First-principles data

NiCoSi4 (space group R-3m)
functional: PBE
density of states within about 0.2 eV of the Fermi level: 0.180 states/eV per atom

Mo(001) slab, 7.9 Å thin film
functional: PBEsol
density of states within about 0.2 eV of the Fermi level: 1.381 states/eV per atom

ordered W0.5Mo0.5N (space group P6_3/mmc)
functional: r2SCAN
density of states within about 0.4 eV of the Fermi level: 0.382 states/eV per atom

theta-Al2Cu (space group I4/mcm), Li substituting for Cu, 1 in 8
functional: SCAN
remark: doubtful: it includes the strain energy of another functional's geometry
substitution energy: 0.94 eV

TiSiC2 (space group P3m1), neutral vacant carbon site (next to 1 Si and 3 Ti), 36-atom supercell, elemental reference states
functional: PET-OMat-S+D3(BJ) (machine-learned potential)
formation energy: 0.22 eV

BN (space group P-6m2), neutral B vacancy (site 1 of 2), 48-atom cell
functional: LDA
net spin moment of the cell: 3 μB
largest spin moment on one atom: 0.661 μB

Ga2FeSe4 (space group P-42m), neutral vacant selenium site, supercell of 28 atoms
functional: PBE
mean outward shift of the defect site's first shell of neighbours: -0.492 Å
largest shift of a host atom: 0.565 Å

TiTaC2 (space group R-3m), (10-10) surface, 5.4 Å film
functional: PBEsol
work function: 4.25 eV

graphite (C) (space group P6_3/mmc), neutral single vacancy (site 1 of 2), 48-atom supercell, elemental reference states
functional: AIREBO (force field)
remark: doubtful: it includes the strain energy of another functional's geometry
formation energy: 7.91 eV

MoW2N3 (space group P-6m2)
functional: SevenNet-l3i5 (machine-learned potential)
remark: without LO-TO splitting
highest zone-center phonon: 580 cm⁻¹

ordered Ta0.75Nb0.25N (space group C2)
functional: PBE
formation energy: -1.10 eV per atom

TaK3O8 (space group I-42m), strontium substitutional on potassium (4-fold site), 1/6 substitution
functional: PBEsol
net spin moment of the cell: 1 μB
largest spin moment on one atom: 0.104 μB

Hf2TiSnO8 (space group P2)
functional: HSE06
remark: doubtful: it includes the strain energy of another functional's geometry
energy of mixing from HfTiO4 and HfSnO4 in the P2/c structure: 9.584 meV/atom

SiGe5 (space group I-4m2), neutral germanium on the silicon site, supercell of 30 atoms
functional: HSE06
computed widest gap near the Fermi level: 0.959 eV
computed gap between filled and empty levels: 0.959 eV

In6TeSe2S3 (space group Cm)
functional: MACE-MPA-0+D3(BJ) (machine-learned potential)
volume: 29.5 Å³ per atom

Ge2PBr (space group Pmn2_1)
functional: rev-vdW-DF2
hole mass (harmonic mean over directions): 0.427 m_e

AgZr (space group R-3m), neutral silver on the zirconium site, supercell of 32 atoms, under zirconium-rich conditions
functional: PET-MAD-S 1.6 (machine-learned potential)
formation energy: -0.71 eV

InSb, (100) slab, slab thickness of about 12 Å
functional: rev-vdW-DF2
computed band gap: 0.00 eV

ordered GaTe0.5Se0.5 (space group R3m), nanosheet, 3-layer-thick film
functional: WC
computed smallest direct gap: 0.625 eV
measured: GaTe0.5Se0.5 (alloy, monoclinic, C2/m): band gap 1.8 eV (nanostructure, photoluminescence)

HfTi2N3 (space group P-3m1), (10-10) surface, 5.3 Å film
functional: r2SCAN+SOC
work function: 4.15 eV

ordered Sn0.5Ge0.5S (space group P2_1/m)
functional: HSE06@PBE
computed smallest direct gap: 1.525 eV

TaHfS3Se (space group P3m1), niobium substitutional on hafnium, 1/4 substitution
functional: PBE+D3(BJ)
substitution energy: 1.75 eV

AlGa2PAs2 (space group I-4m2), zinc substitutional on aluminum, 1/5 substitution
functional: PBEsol
substitution energy: 1.15 eV

trirutile-type Ta2MgO6(001) slab, 13.8 Å thin film
functional: PBE
remark: doubtful: it includes the strain energy of another functional's geometry
surface energy: 2.01 J/m²

M'-LuTaO4 (space group P2/c)
functional: PBEsol
density: 10.07 g/cm³
mean distance to the nearest neighbour: 1.966 Å
lattice constant a: 5.028 Å
lattice constant b: 5.330 Å
lattice constant c: 5.199 Å
β of the conventional cell: 96.20 °
measured: a = 5.237, b = 5.424, c = 5.058 Å (M'-type fergusonite, P2/a, ceramic, P2/a setting, powder XRD, on the paper's own axes); LuTaO4 (phase not stated): density 9.75 g/cm³

Al2GaPAs2(11-20) slab (space group P3m1), 4.0 Å thin film
functional: PBE+D3(BJ)
remark: doubtful: it includes the strain energy of another functional's geometry
surface energy: 0.80 J/m²

antiperovskite MgCNi3, phosphorus substitutional on carbon, 1/8 substitution
functional: r2SCAN
remark: doubtful: it includes the strain energy of another functional's geometry
substitution energy: -0.80 eV

monoclinic NaOH (space group P21/m)
functional: LDA
remark: doubtful: it includes the strain energy of another functional's geometry
formation energy: -1.51 eV per atom
measured: NaOH (crystalline II): formation enthalpy -101.99 kcal/mol, or -1.4742 eV/atom (298 K)

ordered Zr0.5Ti0.5O2 (space group Pmma)
functional: LDA
remark: doubtful: it includes the strain energy of another functional's geometry
formation energy: -3.58 eV per atom
measured: ZrTiO4 (alloy, Pbcn): formation enthalpy -2024 kJ/mol, or -3.496 eV/atom (298.15 K, oxide-melt solution calorimetry)

InAlS3 (space group R32)
functional: HSE06@PBE
computed band gap: 2.53 eV

Si2CGe(11-20) slab (space group R3m), 10.0 Å thin film
functional: PBE
remark: doubtful: it includes the strain energy of another functional's geometry
surface energy: 0.26 J/m²

wolframite-type TaScO4(001) slab (space group P2/c), 7.7 Å thin film
functional: SevenNet-0+D3(BJ) (machine-learned potential)
surface energy: 1.60 J/m²